Relaxed structures from a DFT study of interstitial Co in BaTiO3 (R3m)

They can include metastable forms and reference structures, such as a clean host or a free molecule. Learned potentials proposed many of the starting structures, and made any amorphous part.

A periodic cell (Ba12CoO36Ti12, charge +2, net moment 1 μB), relaxed in HSE06:
61
Lattice="-5.6797 6.5584 -4.6628 2.8399 8.198 4.6628 5.6797 6.5584 -4.6628" pbc="T T T"
O 1.391 12.304 -6.933
O -0.03 14.668 -6.911
O 1.424 17.23 -6.869
O -2.692 9.878 -6.792
O -1.402 12.195 -6.813
Ti 0.09 13.098 -5.956
Co -1.358 10.615 -5.734
O -0.072 11.384 -4.651
Ba 2.845 11.406 -4.725
Ba 0.028 16.366 -4.698
O -2.776 6.556 -4.627
O 1.388 9.011 -4.562
O 4.262 8.982 -4.563
O -1.377 9.059 -4.633
O 1.433 13.865 -4.605
O 4.214 13.9 -4.619
O 2.86 16.253 -4.617
O 2.925 6.488 -4.547
O 1.462 18.83 -4.538
Ti 2.849 14.637 -3.668
Ti 5.625 9.773 -3.621
Ti 0.089 9.715 -3.54
Ba 3.23 17.792 -2.625
Ba -2.848 8.227 -2.401
Ba -0.025 13.052 -2.395
O -2.729 3.206 -2.27
O -1.411 5.761 -2.298
Ba 2.86 8.117 -2.328
O -0.037 8.188 -2.304
O 1.435 10.644 -2.286
O -1.475 10.668 -2.251
O 2.859 13.043 -2.273
Ba 5.656 13.103 -2.332
O -1.325 15.639 -2.255
O 1.426 15.559 -2.277
O 1.331 5.782 -2.199
O 4.209 10.632 -2.233
O -2.842 13.07 -2.203
O 4.405 15.522 -2.241
Ti -0.076 6.528 -1.32
Ti -2.829 11.448 -1.297
Ti 2.856 11.428 -1.316
Ti 0.086 16.253 -1.271
Ti 5.815 16.327 -1.285
Ba 0.042 9.793 -0.057
Ba 2.935 14.71 -0.064
O -1.281 12.315 0.045
Ba -2.77 14.707 -0.028
O 1.336 2.5 0.124
O -0.108 4.874 0.082
O 4.194 7.416 0.118
O 1.417 7.481 0.115
O 2.841 9.839 0.08
O 1.45 12.329 0.057
O 4.369 12.28 0.115
Ba 2.44 5.136 0.239
Ti 2.856 8.255 1.035
Ti 0.115 13.092 1
Ti 5.77 13.063 1.029
Ba 2.916 11.474 2.315
O 1.485 9.021 2.453

A periodic cell (Ba12CoO36Ti12, charge +1), relaxed in HSE06 with forces of up to 0.14 eV/Å left:
61
Lattice="-5.6797 6.5584 -4.6628 2.8399 8.198 4.6628 5.6797 6.5584 -4.6628" pbc="T T T"
O -2.869 9.833 -6.907
O 2.816 9.757 -6.861
O 1.46 12.239 -6.881
O 0.145 14.68 -6.857
O 1.497 17.238 -6.895
O -1.297 12.321 -6.834
Ti 0.116 13.046 -5.923
Ba -2.782 11.499 -4.682
Ba 0.06 16.382 -4.652
Ba 5.655 6.552 -4.648
O -1.36 9.023 -4.563
O -4.22 9.058 -4.569
Ba 2.879 11.403 -4.643
O 1.508 13.901 -4.567
O 4.274 13.933 -4.596
O 2.857 16.333 -4.59
O -2.902 6.466 -4.55
O 2.784 6.585 -4.48
O 1.429 8.921 -4.503
O 4.387 9.063 -4.503
O 0.077 11.377 -4.54
O -1.403 13.961 -4.477
Ti 2.885 14.708 -3.658
Ti -0.007 9.78 -3.592
Ti 5.769 9.854 -3.628
Co 1.362 7.336 -3.354
Ba -2.808 8.163 -2.373
Ba 0.012 13.087 -2.358
O 2.856 13.039 -2.286
Ba 5.703 13.097 -2.33
O 1.312 15.622 -2.281
Ba 2.812 17.99 -2.345
O -1.338 5.739 -2.209
O 1.446 5.769 -2.224
O 0.031 8.169 -2.232
O 1.523 10.637 -2.21
O -1.412 10.666 -2.239
O 4.304 10.709 -2.199
O -2.802 13.084 -2.206
O -1.426 15.621 -2.19
O 4.278 15.555 -2.246
Ba 3.233 8.327 -2.081
Ti -0.018 6.504 -1.254
Ti -2.801 11.44 -1.286
Ti 2.862 11.434 -1.267
Ti 5.629 16.336 -1.275
Ti -0.064 16.421 -1.298
Ba 2.538 14.584 -0.256
Ba 0.051 9.8 -0.015
O 0.068 4.914 0.08
O 1.513 7.406 0.142
O 2.882 9.817 0.13
O -1.422 12.258 0.118
O 1.344 12.268 0.106
O 4.281 12.333 0.112
O 7.032 12.342 0.117
Ti 2.859 8.16 1.122
Ti -0.076 13.052 1.055
Ti 5.636 13.07 1.073
Ba 2.796 11.451 2.303
O 1.37 9.01 2.483

A periodic cell (Ba12CoO36Ti12, net moment 1 μB), relaxed in HSE06 with forces of up to 0.15 eV/Å left:
61
Lattice="-5.6797 6.5584 -4.6628 2.8399 8.198 4.6628 5.6797 6.5584 -4.6628" pbc="T T T"
Ba 0.047 9.868 -7.004
O -2.831 9.808 -6.913
O -1.494 12.206 -6.905
O 1.393 12.318 -6.888
O 0.045 14.891 -6.899
O 1.458 17.249 -6.904
O 2.871 9.806 -6.838
Ti 0.031 13.106 -5.856
Ba 0.034 6.592 -4.628
O -1.444 9.049 -4.575
Ba 2.822 11.461 -4.62
O 2.848 16.396 -4.564
O -2.779 6.51 -4.544
O 2.862 6.576 -4.514
O 4.26 9.024 -4.504
O 1.327 9.077 -4.493
O -0.053 11.445 -4.538
O 1.463 13.992 -4.524
O 4.206 13.965 -4.509
Ti 5.711 9.797 -3.569
Ti -0.084 9.868 -3.604
Ti 2.832 14.769 -3.585
Co 4.372 7.326 -3.25
Ba 0.032 3.279 -2.317
Ba -2.86 8.172 -2.337
O -2.81 13.051 -2.257
Ba 0.025 13.12 -2.339
Ba 5.683 13.125 -2.323
O -1.326 15.601 -2.258
O -1.439 5.738 -2.179
O 1.316 5.799 -2.179
O -0.109 8.163 -2.172
O -1.466 10.658 -2.23
O 4.176 10.743 -2.183
O 1.41 10.782 -2.16
O 2.827 13.158 -2.185
O 1.43 15.641 -2.22
O 4.331 15.619 -2.184
Ba 2.472 8.418 -2.111
Ti -2.848 11.42 -1.283
Ti 0.07 16.439 -1.292
Ti -0.068 6.511 -1.22
Ti 2.852 11.573 -1.225
Ti 5.727 16.385 -1.247
Ba -2.551 14.604 -0.218
Ba 2.799 4.958 -0.025
Ba -0.026 9.861 0.038
Ba 5.656 9.862 -0.017
O 1.377 2.502 0.087
O -0.041 4.905 0.131
O 4.21 7.421 0.083
O -1.32 12.294 0.122
O 7.08 12.324 0.075
O 4.296 12.358 0.129
O 1.438 7.428 0.159
O 2.829 9.815 0.156
O 1.437 12.333 0.169
Ti 2.854 8.199 1.077
Ti 0.057 13.112 1.103
Ti 5.756 13.117 1.083
O 1.42 9.042 2.478

A periodic cell (Ba12CoO36Ti12, charge -1), relaxed in HSE06 with forces of up to 0.18 eV/Å left:
61
Lattice="-5.6797 6.5584 -4.6628 2.8399 8.198 4.6628 5.6797 6.5584 -4.6628" pbc="T T T"
Ba 0.061 9.81 -6.951
O 1.375 12.363 -6.899
O -0.01 14.756 -6.893
O 1.454 17.223 -6.94
O -2.834 9.742 -6.809
O -1.358 12.362 -6.813
Ti 0.092 13.195 -5.868
O 2.823 6.828 -4.672
Ba 2.827 11.468 -4.686
O -2.835 6.57 -4.604
O -4.294 9 -4.563
O -1.384 9.005 -4.58
O 1.382 9.099 -4.635
O 4.301 9.076 -4.62
O -0.004 11.475 -4.572
O 4.245 13.917 -4.64
O 1.423 13.954 -4.598
O 2.877 16.29 -4.594
O 1.658 18.695 -4.61
Ba -2.813 11.459 -4.488
O -1.432 13.983 -4.545
Ti 5.674 9.819 -3.615
Ti 0.015 9.892 -3.571
Ti 2.826 14.802 -3.562
Ti 2.857 4.899 -2.898
Ba 5.681 13.115 -2.618
Ba -2.828 8.222 -2.363
O -2.842 3.354 -2.32
O -1.384 5.763 -2.269
O 0.014 8.139 -2.259
Ba 2.832 8.27 -2.339
O -1.406 10.632 -2.286
O 1.397 10.618 -2.298
O 4.229 10.657 -2.31
O -2.841 13.075 -2.261
Ba -0.002 13.089 -2.337
O 2.832 13.073 -2.318
O 1.421 15.554 -2.268
O 4.263 15.578 -2.328
O 1.359 5.762 -2.172
O -1.385 15.584 -2.218
Ti -0.093 6.6 -1.265
Ti 2.89 11.51 -1.287
Ti -2.883 11.507 -1.23
Ti 0.008 16.265 -1.159
Ti 5.681 16.342 -1.233
Ba 0.007 9.845 -0.053
Co 5.679 13.111 -0.07
Ba 5.669 9.917 0.001
O 4.013 12.158 -0.005
O 1.343 12.321 0.039
Ba 2.898 14.73 -0.012
Ba 8.464 14.712 -0.005
O 0.012 4.864 0.072
O 1.465 7.392 0.078
O 2.806 9.762 0.066
O -1.354 12.314 0.063
Ti 2.852 8.212 1.047
Ti 0.009 13.016 1.076
Ba 2.795 11.43 2.327
O 1.387 9.059 2.373

A periodic cell (Ba12CoO36Ti12, net moment 1 μB), relaxed in HSE06 with forces of up to 0.16 eV/Å left:
61
Lattice="-5.6797 6.5584 -4.6628 2.8399 8.198 4.6628 5.6797 6.5584 -4.6628" pbc="T T T"
O -2.848 9.83 -6.896
O 2.809 9.773 -6.864
O 1.45 12.253 -6.894
O 0.134 14.693 -6.869
O -1.315 12.323 -6.844
Ti 0.073 13.045 -5.895
Ba 5.652 6.569 -4.644
O -4.22 9.046 -4.574
O -1.366 9.003 -4.585
O 0.079 11.397 -4.588
Ba 2.866 11.4 -4.629
Ba -2.794 11.498 -4.64
O 1.512 13.892 -4.57
O 4.292 13.907 -4.591
O 2.877 16.283 -4.565
Ba 0.044 16.376 -4.648
O -2.9 6.471 -4.547
O 2.827 6.571 -4.502
O 1.452 8.919 -4.525
O 4.385 9.061 -4.506
O -1.366 13.962 -4.524
Ti 5.774 9.849 -3.601
Ti 2.877 14.69 -3.636
Ti -0.083 9.823 -3.536
Co 1.385 7.312 -3.368
Ba -2.819 8.174 -2.351
Ba -0.01 13.071 -2.36
O -1.305 10.6 -2.33
O -4.198 10.666 -2.264
O 2.857 13.043 -2.265
Ba 5.696 13.095 -2.323
O -2.798 13.203 -2.291
O 1.326 15.604 -2.283
Ba 2.821 17.988 -2.307
O -1.345 5.734 -2.217
O 1.445 5.736 -2.207
O 0.03 8.15 -2.242
O 1.528 10.635 -2.224
O 4.308 10.71 -2.207
O -1.409 15.641 -2.204
O 4.287 15.551 -2.237
Ba 3.211 8.338 -2.072
Ti -0.05 16.429 -1.292
Ti -0.026 6.503 -1.244
Ti -2.86 11.436 -1.17
Ti 2.857 11.404 -1.238
Ti 5.613 16.361 -1.25
Ba 2.546 14.591 -0.246
Ba 0.053 9.795 -0.008
O 0.068 4.909 0.082
O 1.515 7.422 0.113
O 2.889 9.876 0.098
O -1.421 12.263 0.107
O 1.338 12.279 0.109
O 4.292 12.348 0.119
O 7.039 12.342 0.126
Ti -0.081 13.068 1.074
Ti 5.641 13.084 1.085
Ti 2.841 8.1 1.181
Ba 2.794 11.448 2.307
O 1.377 9.037 2.463

A periodic cell (Ba12CoO36Ti12, charge +5, net moment 4 μB), relaxed in HSE06 with forces of up to 0.12 eV/Å left:
61
Lattice="-5.6797 6.5584 -4.6628 2.8399 8.198 4.6628 5.6797 6.5584 -4.6628" pbc="T T T"
O 2.845 9.853 -6.96
O -1.433 12.188 -6.979
O 1.412 12.244 -6.963
O -2.831 9.759 -6.88
O -0.027 14.594 -6.833
Ti 0.06 13.045 -5.945
Ba 2.844 11.48 -4.663
O -2.845 6.506 -4.552
O 2.856 6.527 -4.579
O -1.423 9.013 -4.627
O 1.381 9.039 -4.617
O 4.263 9.076 -4.565
O -0.024 11.394 -4.604
O 1.467 13.814 -4.579
O -4.295 9.05 -4.487
O -1.512 13.854 -4.544
O 2.774 16.275 -4.545
Ba -0.002 15.866 -4.338
Ti 0.009 9.816 -3.699
Ti 5.672 9.873 -3.689
Ti 2.856 14.732 -3.63
Ti -2.836 4.952 -3.488
Ti 2.831 5.166 -3.437
Ba 5.685 13.522 -2.651
O 1.411 5.719 -2.354
Ba 2.839 17.968 -2.38
O -1.42 5.73 -2.318
O -0.021 8.127 -2.303
Ba -2.876 8.238 -2.317
Ba 2.858 8.265 -2.331
O -1.539 10.675 -2.253
O 1.481 10.663 -2.261
Ba -0.007 13.039 -2.346
O 4.303 15.639 -2.28
O 2.898 13.036 -2.233
O -2.892 13.087 -2.232
O 1.39 15.495 -2.182
O -1.339 15.645 -2.158
O 4.435 10.742 -2.07
O 6.906 10.752 -2.077
Ti -0.073 6.617 -1.339
Ti 5.685 16.486 -1.315
Ti 2.664 11.549 -1.202
Ti -2.695 11.596 -1.214
Co 5.671 11.474 -1.053
Ti 0.066 16.209 -1.098
Ba -0.022 9.876 -0.071
Ba 2.882 14.762 -0.053
Ba -0.014 0.054 -0.035
Ba 2.816 4.933 0.023
O -1.449 7.392 -0.029
O 1.446 7.427 -0.022
O 4.441 12.168 0.003
O 6.918 12.188 -0.039
O -1.454 12.296 0.043
O 1.434 12.291 0.045
O 0.005 4.895 0.069
O 2.876 9.777 0.085
Ti 2.789 8.195 0.989
Ba 2.85 11.45 2.318
O 1.386 9.105 2.398

A periodic cell (Ba12CoO36Ti12, charge -1, net moment 2 μB), relaxed in HSE06 with forces of up to 0.13 eV/Å left:
61
Lattice="-5.6797 6.5584 -4.6628 2.8399 8.198 4.6628 5.6797 6.5584 -4.6628" pbc="T T T"
O 2.862 9.857 -6.919
O -1.441 12.247 -6.922
O 1.346 12.264 -6.917
O -0.034 14.648 -6.871
O -2.853 9.74 -6.847
Ti 0.068 13.088 -5.909
Ba 5.671 6.576 -4.658
O -2.853 6.543 -4.562
O 2.856 6.531 -4.556
O -1.385 8.997 -4.551
O 1.408 9.053 -4.59
O 4.27 9.074 -4.551
O -0.028 11.389 -4.565
Ba 2.853 11.511 -4.645
O 1.368 13.801 -4.63
O 2.828 16.352 -4.583
O -4.298 9.035 -4.514
O -1.488 13.89 -4.521
Ba 0.033 16.023 -4.414
Ti -0.007 9.816 -3.619
Ti 5.69 9.911 -3.57
Ti -2.836 4.953 -3.522
Ti 2.844 5.014 -3.527
Ti 2.837 14.782 -3.505
Ba 5.675 13.465 -2.583
Ba 2.8 18.03 -2.359
O 1.441 5.736 -2.281
O -1.33 5.756 -2.29
Ba -2.867 8.229 -2.294
O 0.042 8.176 -2.288
Ba 2.866 8.222 -2.322
O -1.482 10.654 -2.265
O 1.494 10.668 -2.257
Ba -0.016 13.062 -2.302
O 2.882 13.1 -2.271
O 4.307 10.68 -2.211
O 7.022 10.654 -2.208
O -1.405 15.553 -2.181
O 1.369 15.556 -2.171
O 4.324 15.683 -2.215
Ti -0.062 6.613 -1.288
Ti -2.79 11.522 -1.189
Ti 2.794 11.539 -1.21
Ti -0.004 16.367 -1.188
Ti 5.694 16.496 -1.248
Co 5.668 11.531 -1.068
O -1.361 7.365 -0.076
Ba -0.001 9.882 -0.053
Ba 2.833 4.918 -0.004
O 1.484 7.437 0.049
O -1.49 12.24 -0.015
O 1.497 12.243 -0.021
Ba 2.858 14.754 -0.004
O 0.023 4.892 0.078
O 2.891 9.778 0.122
O 4.299 12.306 0.085
O 7.051 12.283 0.091
Ti 2.848 8.191 1.07
Ba 2.887 11.482 2.321
O 2.784 6.526 2.424
O 1.394 9.108 2.445

A periodic cell (Ba12CoO36Ti12, charge +5), relaxed in DD-RSH-CAM with forces of up to 0.20 eV/Å left:
61
Lattice="-5.6797 6.5584 -4.6628 2.8399 8.198 4.6628 5.6797 6.5584 -4.6628" pbc="T T T"
O 0.093 14.798 -6.959
O 2.817 9.837 -6.888
O 1.462 12.345 -6.927
O -1.266 12.378 -6.898
Ti 0.128 13.143 -5.996
Ti 2.699 8.325 -5.854
Ba -2.422 11.268 -4.937
O -2.858 6.506 -4.606
Ba -0.1 6.595 -4.632
O -4.254 9.024 -4.626
O 4.353 9.124 -4.55
O 0.115 11.41 -4.561
Ba 2.908 11.527 -4.644
O 1.389 13.995 -4.615
O 2.739 16.448 -4.637
O 2.821 6.559 -4.532
O -1.263 9.025 -4.519
O 1.499 9.041 -4.514
O 4.107 14.036 -4.478
Ti 5.77 9.69 -3.601
Ti 0.109 9.838 -3.576
Ti 2.69 14.75 -3.634
Ba -2.74 8.187 -2.376
Ba -0.024 13.075 -2.375
Ba 2.83 18.047 -2.36
Ba -0.03 3.283 -2.32
Ba 2.916 8.21 -2.308
O -1.455 15.53 -2.252
O 1.322 15.605 -2.269
O -0.018 17.955 -2.295
O 1.472 5.745 -2.213
O -1.313 5.755 -2.193
O 0.096 8.125 -2.165
O 1.375 10.646 -2.192
O -1.464 10.679 -2.192
O 2.655 13.121 -2.212
O 4.217 15.73 -2.153
O 4.096 10.758 -2.134
Ba 5.164 13.363 -2.054
Ti 0.065 6.539 -1.298
Ti 2.694 11.452 -1.252
Ti -0.058 16.301 -1.321
Ti -2.704 11.377 -1.127
Ba 5.637 9.9 -0.073
Ba -0.026 9.762 0.044
O -1.458 12.316 0.05
Ba 8.478 14.714 -0.002
O 4.203 7.436 0.088
O 1.316 12.304 0.142
O 6.968 12.374 0.102
O 0.176 4.995 0.24
O 2.722 9.751 0.166
O 4.221 12.365 0.176
O 1.413 7.219 0.282
Ti -0.03 13.123 1.043
Ti 2.96 8.202 1.097
Ti 5.594 13.06 1.111
Co 1.439 5.731 1.297
O 1.44 4.259 2.315
O 2.7 6.475 2.343
O 1.282 9.032 2.553

A periodic cell (Ba12CoO36Ti12, charge +5, net moment 4 μB), relaxed in DD-RSH-CAM with forces of up to 0.14 eV/Å left:
61
Lattice="-5.6797 6.5584 -4.6628 2.8399 8.198 4.6628 5.6797 6.5584 -4.6628" pbc="T T T"
O 0.06 14.809 -6.982
O 2.782 9.93 -6.881
O -1.27 12.353 -6.879
O 1.436 12.37 -6.942
Ti 0.109 13.135 -5.995
Ti 2.692 8.481 -5.823
Ba -2.426 11.252 -4.914
O -2.867 6.531 -4.621
Ba -0.116 6.587 -4.642
O -4.269 9.026 -4.623
O 4.344 9.085 -4.635
Ba 2.911 11.564 -4.621
O 1.4 14.001 -4.623
O 2.751 16.451 -4.641
Ba 2.809 21.227 -4.636
O 2.792 6.57 -4.459
O -1.265 9.012 -4.521
O 1.502 9.026 -4.495
O 0.115 11.393 -4.548
O 4.116 14.042 -4.464
Ti 5.764 9.679 -3.62
Ti 2.698 14.745 -3.635
Ti 0.09 9.837 -3.549
Ba -2.75 8.178 -2.372
Ba 0.002 13.061 -2.366
Ba 2.81 18.04 -2.378
Ba 2.911 8.209 -2.285
O -1.468 15.522 -2.252
O 1.317 15.609 -2.263
O -0.038 17.961 -2.286
O -1.323 5.772 -2.21
O 1.46 5.762 -2.218
O 0.084 8.144 -2.162
O 1.385 10.643 -2.191
O -1.446 10.657 -2.205
O 4.106 10.759 -2.168
O 2.671 13.131 -2.21
O 4.323 15.758 -2.16
Ba 5.149 13.354 -1.991
Ti 0.069 6.539 -1.311
Ti 2.726 11.434 -1.252
Ti -0.057 16.247 -1.291
Ti -2.688 11.367 -1.15
Ba 5.655 9.901 -0.101
Ba -0.004 9.772 0.041
O -1.467 12.31 0.036
O 4.25 7.417 0.065
O 2.769 9.74 0.119
O 1.298 12.309 0.138
O 6.918 12.433 0.103
O 0.156 5.003 0.23
O 4.185 12.33 0.18
O 1.411 7.256 0.291
Ti -0.023 13.112 1.047
Ti 3.011 8.197 1.053
Ti 5.572 12.912 1.2
Co 1.422 5.745 1.295
O 1.44 4.247 2.304
O 2.727 6.461 2.322
Ba 2.792 11.489 2.313
O 1.319 9.037 2.557

A periodic cell (Ba12CoO36Ti12, charge +4, net moment 3 μB), relaxed in DD-RSH-CAM with forces of up to 0.13 eV/Å left:
61
Lattice="-5.6797 6.5584 -4.6628 2.8399 8.198 4.6628 5.6797 6.5584 -4.6628" pbc="T T T"
O -2.843 9.71 -6.894
O 2.818 9.876 -6.896
O -1.299 12.354 -6.9
O 1.415 12.365 -6.911
O 0.042 14.814 -6.937
Ti 0.107 13.088 -5.949
Ba -2.443 11.254 -4.939
O -2.849 6.501 -4.576
Ba -0.039 6.589 -4.645
O -1.328 8.987 -4.573
O 4.308 9.111 -4.564
O 0.079 11.438 -4.586
Ba 2.874 11.497 -4.642
O 1.393 13.989 -4.611
O 2.755 16.426 -4.644
O 2.818 6.527 -4.482
O 1.438 9.061 -4.509
O 4.126 14.008 -4.51
Ti 5.702 9.64 -3.551
Ti 0.126 9.807 -3.581
Ti 2.721 14.699 -3.611
Ba -2.776 8.194 -2.37
Ba -0.013 13.078 -2.356
Ba 0.018 3.289 -2.333
Ba 2.878 8.164 -2.318
O -1.457 15.527 -2.258
O 1.338 15.573 -2.265
Ba 2.877 18.014 -2.343
O -1.37 5.749 -2.226
O 1.399 5.753 -2.158
O 0.048 8.159 -2.19
O -1.512 10.694 -2.198
O 1.384 10.653 -2.217
O 4.124 10.743 -2.177
O 2.686 13.126 -2.249
O 4.24 15.729 -2.181
Ba 5.187 13.412 -2
Ti 0.019 6.553 -1.323
Ti 2.747 11.424 -1.26
Ti 0.049 16.331 -1.274
Ti 5.687 16.507 -1.282
Ti -2.688 11.376 -1.038
Ba 5.649 9.916 -0.026
O -1.463 12.304 0.036
Ba 8.465 14.718 -0.018
O 1.37 2.479 0.098
O 4.172 7.439 0.115
Ba -0.002 9.783 0.056
O 2.766 9.789 0.097
O 1.33 12.31 0.117
O 7.02 12.335 0.107
O 4.251 12.346 0.167
O 0.144 5.03 0.265
O 1.378 7.202 0.276
Ti 2.991 8.305 1.136
Ti 0.052 13.129 1.068
Ti 5.676 13.121 1.069
Co 1.406 5.745 1.282
O 1.391 4.303 2.296
O 2.64 6.475 2.307
O 1.326 9.088 2.468

A periodic cell (Ba12CoO36Ti12, charge +3, net moment 2 μB), relaxed in DD-RSH-CAM with forces of up to 0.11 eV/Å left:
61
Lattice="-5.6797 6.5584 -4.6628 2.8399 8.198 4.6628 5.6797 6.5584 -4.6628" pbc="T T T"
Ba 0.078 9.853 -6.996
O -2.735 9.78 -6.937
O 1.297 12.367 -6.852
O 2.991 9.909 -6.786
Ti -0.103 13.075 -5.974
O 4.274 9.161 -4.709
Ba -2.836 11.421 -4.717
Ba 0.047 16.368 -4.712
O 2.91 6.595 -4.636
O -1.435 8.999 -4.567
O -0.133 11.47 -4.59
O 2.829 16.425 -4.585
O 1.441 18.909 -4.609
O -2.76 6.493 -4.543
O 1.3 9.093 -4.524
O 4.173 14.001 -4.539
O 1.413 14.078 -4.532
Ba 2.381 11.75 -4.38
Ti -0.07 9.776 -3.608
Ti 2.863 14.854 -3.626
Ti 5.836 9.735 -3.46
Ba 2.831 8.266 -2.405
Ba 5.642 13.061 -2.394
O 1.374 5.778 -2.261
O 4.251 5.78 -2.307
Ba -2.817 8.115 -2.304
O -0.051 8.124 -2.254
O 5.616 8.217 -2.335
O 7.079 10.65 -2.32
O -2.827 13.043 -2.274
Ba -0.026 13.136 -2.331
O -1.292 15.536 -2.255
O 4.341 15.659 -2.254
O -1.492 10.652 -2.233
O 1.421 10.695 -2.198
O 4.186 10.688 -2.242
O 2.83 13.075 -2.185
O 1.473 15.604 -2.2
O -1.424 5.577 -2.109
Ti -2.781 11.467 -1.289
Ti 2.849 11.47 -1.29
Ti 5.763 16.224 -1.266
Ti 0.151 16.348 -1.27
Ti 0.149 6.593 -1.249
Co -1.402 4.084 -1.079
Ba -2.743 14.733 -0.064
O -0.13 4.827 -0.032
O 1.411 7.311 0.045
O 4.197 7.362 0.04
Ba 0.029 9.822 -0.03
Ba 2.91 14.719 -0.017
O 1.373 2.468 0.105
O 2.851 9.697 0.067
O -1.335 12.293 0.086
O 1.441 12.286 0.133
O 4.401 12.341 0.062
Ti 2.877 8.108 1.012
Ti 0.081 13.072 1.01
Ti 5.808 13.096 1.006
Ba 3.266 11.234 2.025
O 1.41 9.007 2.385

A periodic cell (Ba12CoO36Ti12, charge +2, net moment 3 μB), relaxed in DD-RSH-CAM with forces of up to 0.20 eV/Å left:
61
Lattice="-5.6797 6.5584 -4.6628 2.8399 8.198 4.6628 5.6797 6.5584 -4.6628" pbc="T T T"
O -2.76 9.815 -6.853
O 1.389 12.313 -6.929
O -0.016 14.682 -6.904
O 1.432 17.236 -6.872
O -1.391 12.233 -6.838
Ti 0.108 13.119 -5.954
Co -1.374 10.612 -5.747
Ba 2.84 11.407 -4.726
Ba 0.019 16.377 -4.694
O -2.784 6.541 -4.637
O 2.922 6.474 -4.555
O -1.359 9.022 -4.62
O 4.267 8.981 -4.564
O -0.013 11.398 -4.603
O 1.435 13.883 -4.621
O 4.207 13.899 -4.622
O 2.861 16.252 -4.599
O 1.393 9.011 -4.548
O 1.463 18.823 -4.534
Ti 2.837 14.634 -3.673
Ti 5.626 9.776 -3.618
Ti 0.115 9.729 -3.528
Ba 3.256 17.781 -2.631
Ba -2.838 8.236 -2.419
Ba -0.027 13.04 -2.41
O -2.733 3.19 -2.256
O -1.41 5.761 -2.306
Ba 2.866 8.108 -2.326
O -0.029 8.188 -2.29
O 1.436 10.632 -2.271
O 2.853 13.035 -2.286
Ba 5.648 13.109 -2.336
O 1.42 15.546 -2.283
O 1.321 5.785 -2.181
O 4.201 10.634 -2.234
O -1.487 10.669 -2.242
O -2.844 13.056 -2.2
O 4.416 15.538 -2.235
O -1.336 15.603 -2.247
Ti -0.084 6.543 -1.326
Ti 2.856 11.43 -1.317
Ti -2.836 11.452 -1.294
Ti 0.073 16.243 -1.298
Ti 5.83 16.33 -1.279
Ba 0.043 9.794 -0.055
Ba 2.937 14.72 -0.074
Ba -2.779 14.705 -0.016
O 1.329 2.509 0.13
O -0.101 4.872 0.094
O 4.182 7.416 0.121
O 1.422 7.477 0.133
O 2.843 9.839 0.085
O -1.28 12.311 0.063
O 1.447 12.332 0.055
O 4.367 12.295 0.092
Ba 2.416 5.157 0.25
Ti 2.857 8.262 1.039
Ti 0.122 13.11 0.99
Ti 5.766 13.056 1.01
Ba 2.928 11.48 2.311
O 1.49 9.023 2.451

A periodic cell (Ba12CoO36Ti12, net moment 1 μB), relaxed in DD-RSH-CAM with forces of up to 0.12 eV/Å left:
61
Lattice="-5.6797 6.5584 -4.6628 2.8399 8.198 4.6628 5.6797 6.5584 -4.6628" pbc="T T T"
Ba 0.056 9.866 -7.004
O 1.506 12.264 -7
O -2.821 9.813 -6.897
O 2.864 9.771 -6.858
O -1.423 12.244 -6.882
O 0.061 14.886 -6.912
O 1.46 17.263 -6.892
Ti -0.007 13.121 -5.815
O -2.776 6.517 -4.583
Ba 0.022 6.578 -4.623
O -1.429 9.041 -4.574
Ba 2.824 11.455 -4.639
O 2.835 16.38 -4.565
O 2.83 6.548 -4.53
O 1.338 9.055 -4.48
O 4.26 9.077 -4.543
O -0.022 11.417 -4.529
O 1.449 13.969 -4.549
O 4.189 13.965 -4.516
Ti -0.075 9.849 -3.599
Ti 5.704 9.788 -3.56
Ti 2.833 14.767 -3.593
Co 4.324 7.379 -3.36
Ba 0.016 3.288 -2.319
Ba -2.854 8.169 -2.343
Ba 0.024 13.106 -2.333
Ba 5.669 13.116 -2.319
O -1.394 5.745 -2.193
O 1.349 5.815 -2.16
O -0.077 8.176 -2.159
O -1.478 10.654 -2.239
O 4.152 10.739 -2.163
O 1.412 10.757 -2.153
O -2.811 13.056 -2.227
O 2.815 13.149 -2.196
O -1.332 15.603 -2.232
O 1.421 15.641 -2.241
O 4.318 15.615 -2.199
Ba 2.487 8.422 -2.087
Ti -2.837 11.422 -1.281
Ti 0.078 16.428 -1.294
Ti 5.714 16.382 -1.251
Ti -0.052 6.505 -1.211
Ti 2.817 11.586 -1.204
Ba -2.533 14.594 -0.211
Ba 2.803 4.953 -0.012
Ba -0.033 9.88 0.048
Ba 5.642 9.87 -0.022
O 1.364 2.509 0.094
O -0.025 4.921 0.135
O 4.177 7.442 0.111
O -1.326 12.292 0.086
O 7.079 12.341 0.104
O 4.311 12.356 0.145
O 1.431 7.437 0.17
O 2.812 9.814 0.174
O 1.445 12.334 0.151
Ti 2.84 8.206 1.097
Ti 0.001 13.145 1.136
Ti 5.75 13.121 1.091
O 1.416 9.025 2.507
